DFT results

| crystal | space group | case | method | atomic volume [Å³ per atom] | measured |
|---|---|---|---|---|---|
| ordered Hg₀.₄Zn₀.₆Se₀.₈Te₀.₂ | R3m, #160 | -1% biaxial strain in the (0001) plane | hybrid DFT (HSE06) | 26.5 | - |
| Au₂SrBa₄S₂O₆ | C2/m, #12 | - | DFT (PBEsol) | 20.0 | - |
| Ga₆HfY | P4/mmm, #123 | - | MS2 | 17.6 | - |
| NiIr₅ | P4/mmm, #123 | - | BEEF-vdW | 14.1 | - |
| In₂Au₂Sb | P3̄m1, #164 | -1.5% uniaxial strain along [11-20] | DFT (PBEsol) | 23.5 | - |
| ordered AgSn₀.₅Ge₀.₅Br₃ | R3, #146 | -3% uniaxial strain along [0001] | DFT (PBEsol) | 28.7 | - |
| GaB₄As₄Sb | I4̄, #82 | - | DFT (PBEsol) | 15.9 | - |
| ScAgSe₂ | I4̄2d, #122 | - | DFT (PBEsol) | 26.6 | - |
| InMn | P6/mmm, #191 | -2% uniaxial strain along [11-20] | DFT (PBEsol) | 18.7 | - |
| ordered In₀.₅Al₀.₅N | I4̄2d, #122 | -0.5% uniaxial strain along [001] | BEEF-vdW | 13.1 | - |
| GaYSc₂N₄ | R3m, #160 | - | vdW-DF3-opt1 | 11.6 | - |
| PbPtCd₂Sr | I4mm, #107 | - | DFT (PBEsol) | 25.0 | - |
| Al₂Se₂Te | Immm, #71 | - | HISS | 23.5 | - |
| mercury monoxide (HgO) | P6₃mc, #186 | - | r2SCAN+SOC | 17.3 | HgO (Imm2): volume = 16.13 Å³/atom (diffraction) |
| ordered AlP₀.₂₅As₀.₅Sb₀.₂₅ | R3m, #160 | - | DFT-LDA | 23.2 | - |
| Cu₂OSe | I4̄2d, #122 | - | DFT (r2SCAN) | 15.0 | - |